In experiments on undoped ZrO2 (P21/c), the band gap is 5.5 eV. At the r²SCAN level, Ag_Zr in baddeleyite (zirconium(IV) oxide) (1 in every 8 substituted) shows a computed widest band gap in the vicinity of the Fermi level of 3.024 eV and a computed energy separation between the highest filled and lowest empty states of 0.632 eV.
According to MN15, Hg_Al (site 6 of 6) in orthorhombic Al8P7As (Amm2) (1 in every 16 substituted) has a computed widest band gap in the vicinity of the Fermi level of 1.323 eV, a computed energy separation between the highest filled and lowest empty states of 0.000 eV and a maximum local spin moment of 0.114 Bohr magnetons.